Simulation summary

- Sn2V [P6422]: DFT (PBEsol) atomic volume 19.0 A^3/atom [lab value: Sn2V (Fddd): volume = 20.24 Å³/atom (diffraction)]
- Mn3NiPt4 [Cmmm], uniaxially strained by +1.2% along [100]: DFT (PBEsol) distance from Mn to its farthest first-shell neighbor 2.716 Å, avg. transverse strain ε_T -0.390 %
- BaSi2 [P4332], +0.75% biaxial strain in the (001) plane: r2SCAN meta-GGA computed E_g 0.16 eV [lab value: unstrained BaSi2 (Pnma): band gap = 1.3 eV]
- Cd5OTe4 [I-4m2]: OFR2 computed E_g 0.54 eV